First-principles data

PBE+U gives K2Li4Mn2O5 [P2_1/c, No. 14] a net magnetic moment μ of 0.00 Bohr magnetons per atom.
SevenNet-0 (machine-learned potential) gives Cu2ScAlO4 [P-3m1, No. 164] a bulk modulus of 140 GPa.
PBEsol gives Ti3Ni3Al2 [Pm] (-1% uniaxial strain along [001]) a DOS within ~0.2 eV of EF of 0.881 states/eV per atom, a strain energy Es of 0.909 meV/atom and a uniaxial stress σ (positive in tension) of -2.216 GPa.
r2SCAN gives NiAs-type NiSb (under biaxial strain of -1% in the (0001) plane) a V/N of 16.9 Å³/atom. Experimentally, unstrained NiSb (P63/mmc) has a volume of 17.28 Å³/atom (diffraction).
r2SCAN+rVV10 predicts that a 2D sheet of Mo2ReS3Se3 (remark: doubtful: the average over energy may be far from the value at the Fermi level itself, and can even change the other way) has a DOS within ~0.2 eV of EF of 0.474 states/eV per atom.
PBE gives beta-GaN (+2.25% [001] uniaxial strain) a V/N of 11.9 Å³/atom. Experimentally, unstrained GaN (P63mc) has a volume of 11.52 Å³/atom (diffraction).
PBEsol gives C54 TiSi2 [Fddd] (+1% uniaxial strain along [001]) a largest Ti–ligand distance in the first coordination shell of 2.756 Å and an average strain perpendicular to the loading direction of -0.143 %.
PBE+U gives OsCrO4 [C2/m] a lattice parameter along the a axis of 9.350 Å, a b of 5.801 Å, a c-axis length of 4.739 Å and a conventional unit cell angle β of 92.20 °.
PBE gives a 2D sheet of GeInSbTe4 (remark: doubtful) an E_vac − E_VBM of 4.91 eV.
r2SCAN gives LaYAl2O6 [P4/mmm, No. 123] a bulk modulus of 216 GPa.
optB88-vdW gives AuCu3-type YSn3 [Pm-3m] (-3.6% uniaxial strain along [111], other dimensions held) (remark: without LO-TO splitting) a highest phonon wavenumber at q = 0 (without LO–TO splitting) of 151 cm^-1.
GFN1-xTB (tight binding) predicts that WNbS2Se2 [P3m1] (remark: doubtful: it relaxed to a cell whose proportions differ from the given one's by over 8%) has a lowest q = 0 optical phonon frequency ν_opt (minus sign if imaginary) of 11.87 cm^-1.
LAK predicts that BiScO3 [P3m1, No. 156] has an electron band mass of 0.42 m0.
r2SCAN predicts that a 2D sheet of WMoO6 (remark: doubtful) has an E_vac − E_CBM of 7.14 eV.
SevenNet-l3i5 (machine-learned potential) predicts that Cu3ZnO4 [Pmm2] has a ΔEf of -0.65 eV per atom.
PBE+U predicts that Gd6Co6AsP16 [I-43m, No. 217] has a V/N of 17.3 Å³/atom.
r2SCAN predicts that LiNiP2O7 [C2] (-0.8% biaxial strain in the (100) plane) has a largest Ni–ligand distance in the first coordination shell of 2.101 Å and an out-of-plane strain ε⊥ for the (100) orientation of 0.613 %.
PBEsol predicts that NiV2O6 [P-1] (+2% uniaxial strain along [001], other dimensions held) has an average nearest-neighbour interatomic distance of 1.728 Å, a smallest first-neighbour distance of vanadium of 1.625 Å and a largest V–ligand distance in the first coordination shell of 2.003 Å.
rSCAN predicts that GaAlAsSb [P3m1, No. 156] has a computed VBM–CBM gap of 0.66 eV.
PBE gives Cu a bulk modulus of 146 GPa. Experiment gives it a bulk modulus of 137.1 GPa (300 K, ultrasonic pulse-echo).
CHGNet 0.3.0 (machine-learned potential) predicts that L12 NbRu3 (under biaxial strain of -0.8% in the (001) plane) has a strain energy Es of 0.001 meV/atom and a ⟨σ∥⟩ (tension positive) of -0.054 GPa.
PBE+U gives Na6Li2Fe5O10 [Cm, No. 8] a V/N of 14.0 Å³/atom.
PBE predicts that Be2Cr2Co [Pnnm, No. 58] has a largest atomic spin magnetic moment of 0.000 Bohr magnetons.
r2SCAN predicts that LuInTa2O8 [P2, No. 3] (under biaxial strain of +3% in the (001) plane) has a ⟨σ∥⟩ (tension positive) of 7.852 GPa.
r2SCANh predicts that SrPbSbI [R3m, No. 160] has a computed Eg^dir of 1.933 eV.
PBE gives HfZrS4 [Pmmn, No. 59] a V/N of 20.5 Å³/atom.
SevenNet-0 (machine-learned potential) gives CoPt2Ni2Si4 [P3m1] (+1% uniaxial strain along [0001]) a strain energy Es of 0.696 meV/atom and a uniaxial stress σ (positive in tension) of 1.557 GPa.
PBE predicts that ZrSiN2O [Cm] has a V/N of 14.6 Å³/atom.
r2SCAN+D3(BJ) predicts that LiAgAuSn [F-43m] has a ΔEf of -0.28 eV per atom.
r2SCAN gives TiTaAl2 [C2/m, No. 12] a DOS within ~0.4 eV of EF of 0.569 states/eV per atom.
LDA gives ZnSnO2 [P4mm, No. 99] (remark: doubtful: the cell is unstable against strain in DFT) a second-order elastic constant C11 of 109.7 GPa, a second-order elastic constant C12 of 102.7 GPa, a second-order elastic constant C13 of 16.04 GPa, a second-order elastic constant C33 of 24.47 GPa and a second-order elastic constant C44 of -5.60 GPa.
PBEsol gives GaAl3N4 [P-43m, No. 215] ((001) in-plane biaxial strain of +1.6%, no out-of-plane cell relaxation) a hole effective mass (harmonic mean over directions) of 0.601 m0, a strain energy Es of 7.080 meV/atom and a ⟨σ∥⟩ (tension positive) of 6.590 GPa.